{"formula": "LiZnP (lithium zinc phosphide)", "sg": "F-43m, no. 216", "xc": "r2SCAN+D3(BJ)", "computed minimum direct band gap [eV]": 2.304}
{"formula": "Ba2SbNbTe6", "sg": "P-3m1", "xc": "DFT-r2SCAN", "remark": "doubtful: the gap is so narrow that the bands may be crossed or inverted", "computed minimum direct band gap [eV]": 0.087}
{"formula": "cubic calcium zirconium oxide", "case": "optimized from a Cmmm geometry", "xc": "HSE06@PBE", "computed minimum direct band gap [eV]": 5.635}
{"formula": "double perovskite strontium zinc tungstate", "sg": "P2_1/c, no. 14", "case": "uniaxial [010] strain of -0.75%", "xc": "DFT-PBEsol", "computed minimum direct band gap [eV]": 3.125}
{"formula": "Y2InN3", "sg": "Immm", "xc": "DFT-PBE", "computed minimum direct band gap [eV]": 1.562}
{"formula": "Cd3STe2", "sg": "Cm, no. 8", "case": "ε_biax = +2.4% in the (001) plane, all other strains zero", "xc": "DFT-r2SCAN", "computed minimum direct band gap [eV]": 0.620}
{"formula": "SbF3 (antimony(III) fluoride)", "sg": "Fm-3m, no. 225", "xc": "HSE06@PBE", "computed minimum direct band gap [eV]": 5.209}
{"formula": "Pb3S2Se", "sg": "P-3m1, no. 164", "case": "uniaxial [11-20] strain of -0.75%", "xc": "HSE06@PBE", "computed minimum direct band gap [eV]": 0.578}
{"formula": "CsAlF4 (cesium tetrafluoroaluminate)", "sg": "I-4m2, no. 119", "xc": "HSE06@PBE", "computed minimum direct band gap [eV]": 9.011}
{"formula": "ScSbSe2Te", "case": "sheet", "xc": "HSEsol", "computed minimum direct band gap [eV]": 1.020}
{"formula": "LiMgP", "sg": "P4/nmm, no. 129", "xc": "GW (G0W0 from LDA)", "computed minimum direct band gap [eV]": 2.643}
{"formula": "BaSrZrSnO6", "sg": "F-43m, no. 216", "xc": "DFT-PBE", "computed minimum direct band gap [eV]": 4.757}
{"formula": "K2InBO4", "sg": "F-43m, no. 216", "xc": "HSE06@PBE", "computed minimum direct band gap [eV]": 3.766}
{"formula": "BN", "sg": "Fmm2", "case": "at 2 GPa", "experimental value": "BN (hexagonal (layered), P63/mmc): smallest direct gap 6.42 eV (film, 300 K, photocurrent excitation spectroscopy)", "xc": "DFT-HSE06", "computed minimum direct band gap [eV]": 5.889}
{"formula": "In3Ga4P7", "sg": "R3m, no. 160", "xc": "TPSS", "computed minimum direct band gap [eV]": 0.939}
{"formula": "Pb3ZrHf2O9", "sg": "Cm", "xc": "HSEsol", "computed minimum direct band gap [eV]": 4.040}
{"formula": "AlSc3O6", "sg": "R3", "case": "+3% uniaxial strain along [0001], other dimensions held", "xc": "BLYP", "computed minimum direct band gap [eV]": 4.338}
{"formula": "TiO2 (titania)", "sg": "Fd-3m, no. 227", "case": "ε_biax = +2.4% in the (001) plane, all other strains zero", "experimental value": "unstrained TiO2 (anatase, I41/amd): smallest direct gap 3.98 eV (experiment quoted from earlier work)", "xc": "LAK", "computed minimum direct band gap [eV]": 3.526}
{"formula": "La3NbO7", "sg": "Cmcm", "case": "+1% biaxial strain in the (001) plane", "xc": "DFT-HSE06", "computed minimum direct band gap [eV]": 4.434}
{"formula": "NaScHf2O6", "sg": "I-42m, no. 121", "case": "at 8 GPa", "xc": "optB88-vdW", "computed minimum direct band gap [eV]": 3.268}
{"formula": "RbLiTa2O6", "sg": "R32, no. 155", "xc": "HSE06@PBE", "computed minimum direct band gap [eV]": 4.164}
{"formula": "rooseveltite (bismuth(III) arsenate)", "xc": "B3LYP", "computed minimum direct band gap [eV]": 5.238}
{"formula": "PbSnO2", "sg": "P4mm, no. 99", "case": "uniaxial [110] strain of +1.5%", "xc": "HSE06@PBE", "computed minimum direct band gap [eV]": 2.470}
{"formula": "BaSrZr2O6", "sg": "P4/mmm, no. 123", "xc": "DFT (LDA)", "computed minimum direct band gap [eV]": 3.406}
{"formula": "Sc3InN4", "sg": "Cmmm, no. 65", "xc": "GW (G0W0 from PBE)", "computed minimum direct band gap [eV]": 1.720}
{"formula": "Y2AlGaN4", "sg": "R3m, no. 160", "xc": "DFT-HSE06", "computed minimum direct band gap [eV]": 2.147}
{"formula": "tetragonal BiOBr", "sg": "P4/nmm", "experimental value": "smallest direct gap 3.0 eV (293 K, optical absorption)", "xc": "WC", "computed minimum direct band gap [eV]": 2.257}
{"formula": "otavite (cadmium carbonate)", "sg": "R-3c, no. 167", "case": "(10-10) biaxial strain, ε = +1.5%", "xc": "MS2", "computed minimum direct band gap [eV]": 3.938}
{"formula": "Mo2SeTe3", "sg": "P3m1", "xc": "GW (G0W0 from PBEsol)", "computed minimum direct band gap [eV]": 1.123}
{"formula": "wurtzite magnesia", "experimental value": "MgO (Fm-3m): band gap 7.67 eV (ground-state structure, not zinc-blende)", "xc": "GW (G0W0 from PBE)", "computed minimum direct band gap [eV]": 5.533}
{"formula": "HfZrO4 (HZO)", "sg": "Pc, no. 7", "xc": "GW (G0W0 from PBE)", "computed minimum direct band gap [eV]": 5.853}
{"formula": "PbSiO4", "sg": "P2_1, no. 4", "xc": "PBE0", "computed minimum direct band gap [eV]": 3.198}